According to DFT (PBEsol), Co2SnBi (space group P21) (at 4 GPa) has a calculated bandgap of 0.00 eV. According to DFT (PBEsol), Sr2ZrNbO6 (space group P4/mmm) has a DOS within ~0.2 eV of EF of 0.229 states/eV per atom. At the DFT (PBE) level, Sc2InAlN4 (space group P2/m) (-2% biaxial strain in the (010) plane) (remark: doubtful) shows a hole effective mass (harmonic mean over directions) of 0.459 m_0. At the DFT (PBE) level, CdSiN2 (space group R3m, No. 160) (remark: without LO-TO splitting) shows a highest-frequency Γ mode without LO–TO splitting of 1041 cm⁻¹. According to PBE+D3(BJ), InSbSe2Te (space group R3m, No. 160) (+1% biaxial strain in the (0001) plane) has a strain perpendicular to the (0001) plane of -1.212 %. According to DFT (PBEsol), CdHgS2 (space group P3m1) (+2.4% biaxial strain in the (10-10) plane, other dimensions held) (remark: without LO-TO splitting) has a highest-frequency Γ mode without LO–TO splitting of 269 cm⁻¹. At the DFT (PBEsol) level, CdMgAuSn (space group F-43m, No. 216) shows a mass per unit volume of 9.122 g/cm³, a mean nearest-neighbour distance of 2.990 Å, a cell parameter a of 6.906 Å and a mean bond length between the Cd site and its 8 nearest neighbours of 2.990 Å. According to PET-OMat-S+D3(BJ) (machine-learned potential), HfPtSe4 (space group P2/m, No. 10) (+1% biaxial strain in the (100) plane) has an E_strained − E_unstrained of 1.566 meV atom⁻¹ and a mean in-plane stress (negative in compression) of 1.084 GPa. According to PET-OMat-S (machine-learned potential), BeLa2Sb2Te (space group P-6m2, No. 187) has a lowest zone-center optical phonon frequency (negative if imaginary) of 22.86 cm⁻¹. At the AM05 level, cubic GeTe (space group Fm-3m) shows a calculated lowest direct bandgap of 0.184 eV. Experimentally, In0.5Ga0.5N (alloy, wurtzite, P63mc) has a band gap of 1.75 eV (film, 295 K, optical absorption). At the optB88-vdW level, InGaN2 (space group R-3m, No. 166) (at 4 GPa) shows a calculated lowest direct bandgap of 0.367 eV. At the DFT-LDA level, Co2ZrSnH6 (space group Amm2, No. 38) (spins ferromagnetic) (remark: doubtful: it includes the strain energy of another functional's geometry) shows a formation energy from the elements of -0.28 eV per atom. At the DFT-LDA level, K6ZnS4 (space group P6_3mc, No. 186) (+1.5% uniaxial strain along [11-20]) shows a conduction-band effective mass of 0.33 m_0. According to PET-MAD-S 1.6 (machine-learned potential), In4GaAlN6 (space group Cm, No. 8) has a formation energy from the elements of -0.41 eV per atom. According to PBE+D3(BJ), bismuth telluride chloride (space group P6_3mc, No. 186) has a lowest zone-center optical phonon frequency (negative if imaginary) of 21.34 cm⁻¹. At the PET-OMat-S (machine-learned potential) level, NbRuCo (space group Imma) (+2% biaxial strain in the (100) plane) shows an E_strained − E_unstrained of 11.48 meV atom⁻¹ and a mean in-plane stress (negative in compression) of 6.113 GPa. At the DFT (PBEsol) level, magnesium germanium diarsenide (space group Pna2_1, No. 33) shows an average volume per atom of 24.7 Å³ per atom. According to GFN1-xTB (tight binding), GeC (space group P3m1) has a K0 of 160 GPa. According to MACE-MPA-0 (machine-learned potential), ScCu2AlO4 (space group P2/m, No. 10) has a lowest zone-center optical phonon frequency (negative if imaginary) of 91.31 cm⁻¹. At the r2SCAN+D3(BJ) level, HgGeF6 (space group P4/mmm) shows an average volume per atom of 18.4 Å³ per atom. According to PET-OMat-S (machine-learned potential), HfZrSe4 (space group I-4m2, No. 119) (+1.5% biaxial strain in the (001) plane) has an E_strained − E_unstrained of 6.481 meV atom⁻¹ and a mean in-plane stress (negative in compression) of 2.479 GPa. Measurements on CoSi2 (Fm-3m) find a Young's modulus of 160 GPa, a C11 of 225 GPa (single crystal, 298 K, ultrasonic), a C12 of 138 GPa (single crystal, 298 K, ultrasonic) and a C44 of 84 GPa (single crystal, 298 K, ultrasonic). At the GFN1-xTB (tight binding) level, fluorite-type cobalt disilicide (space group Fm-3m, No. 225) shows a Hill shear modulus of 44.51 GPa, a Young's modulus E in the Hill approximation of 123.0 GPa, an elastic modulus C11 of 218.4 GPa, an elastic modulus C12 of 151.1 GPa and an elastic modulus C44 of 53.67 GPa. According to GFN1-xTB (tight binding), LiCuTi4S8 (space group F-43m, No. 216) has an average volume per atom of 17.3 Å³ per atom. According to DFT (PBEsol), Y2PbTiO6 (space group R32, No. 155) has a hole effective mass (harmonic mean over directions) of 4.223 m_0. According to MACE-MPA-0 (machine-learned potential), Hf2NbO6 (space group P-3m1, No. 164) has a K0 of 272 GPa. At the r2SCAN meta-GGA level, nickel dichloride (space group Fm-3m, No. 225) (remark: doubtful) shows a DOS within ~0.2 eV of EF of 0.833 states/eV per atom and a spin polarisation near the Fermi level of -100 %. At the DFT-LDA level, NiCo5Pd2 (space group P3m1, No. 156) (+3% biaxial strain in the (0001) plane) shows an average volume per atom of 11.7 Å³ per atom. At the rigid-ion Morse (force field) level, Sn3SiO8 (space group Cmmm, No. 65) (+1% biaxial strain in the (100) plane) shows an E_strained − E_unstrained of 3.205 meV atom⁻¹ and a mean in-plane stress (negative in compression) of 4.577 GPa. As measured, LiAg2In (Fm-3m) has a volume of 17.72 Å³/atom (diffraction). At the PBE+D3(BJ) level, Heusler LiAg2In shows an average volume per atom of 17.3 Å³ per atom. As measured, unstrained TiFeH2 (phase not stated) has a density of 5.47 g/cm³. At the DFT (PBE) level, TiFeH2 (space group Cmmm) (-1.6% biaxial strain in the (001) plane) shows a cell parameter a of 6.035 Å, a unit-cell parameter b of 6.915 Å, a length of lattice vector c of 2.813 Å, a mass per unit volume of 5.984 g/cm³, a mean nearest-neighbour distance of 1.819 Å and a d_min(H–first shell) of 1.749 Å. At the PBE+U level, PbNi3Mn4O12 (space group R-3, No. 148) shows a net magnetization of 0.91 μB per atom. According to r2SCAN meta-GGA, rokühnite (H4FeO2Cl2) (+1.5% biaxial strain in the (010) plane) has a largest atomic spin magnetic moment of 3.640 μB.